Simulation summary

Formula  Space group  System  Functional  Remark  Volume [Å³ per atom]  measured
GeSi5Ti3  #5  uniaxial strain ∥ [100]: -2.25%  CHGNet 0.3.0 (machine-learned potential)  -  14.4  -
BeCd3SSe3  #156  -  PET-MAD-S 1.6 (machine-learned potential)  -  25.1  -
ordered AgZnAl0.5Ga0.5Se3  #1  -  r2SCAN+D4  -  23.8  -
AgC2N3  #62  pressurized to 6 GPa  hybrid DFT (HSE06)  -  12.4  AgC2N3 (Pnma) at ambient pressure: volume 14.53 Å³/atom (diffraction)
Ta3Co7FeAl  P3m1  -  EAM (force field)  -  13.1  -
NbWRe2Te8  Pmm2  -  rev-vdW-DF2  -  25.3  -
B2Ga2N3P  #160  -  PET-OMAD-S (machine-learned potential)  -  10.1  -
Pt2Si3  P63/mmc  at 8 GPa  AM05  -  15.1  -
Al2O6Sr3  #139  -1.2% isotropic strain within the (100) plane  rigid-ion Morse (force field)  -  13.0  -
GaNi5P  #123  -2% isotropic strain within the (100) plane  DFT (r2SCAN)  -  11.0  -
Cr2TiTaN4  Cm  -  DFT (r2SCAN)  -  9.6  -
Ca2CoPtN  P4/mmm  -  HSEsol  -  16.8  -
AsS2  #194  -  rev-vdW-DF2  -  19.2  -
dry ice (CO2)  -  uniaxial strain ∥ [110]: +1.5%  PET-OMat-S+D3(BJ) (machine-learned potential)  -  15.4  unstrained CO2 (Pa-3): volume 14.82 Å³/atom (150 K, diffraction)
GaMn6Si5Zr  #187  -  HSE12s  doubtful  16.0  -
Ru2AgCu4  R3m  +0.75% biaxial strain in the (0001) plane  DFT-PBEsol  -  13.0  -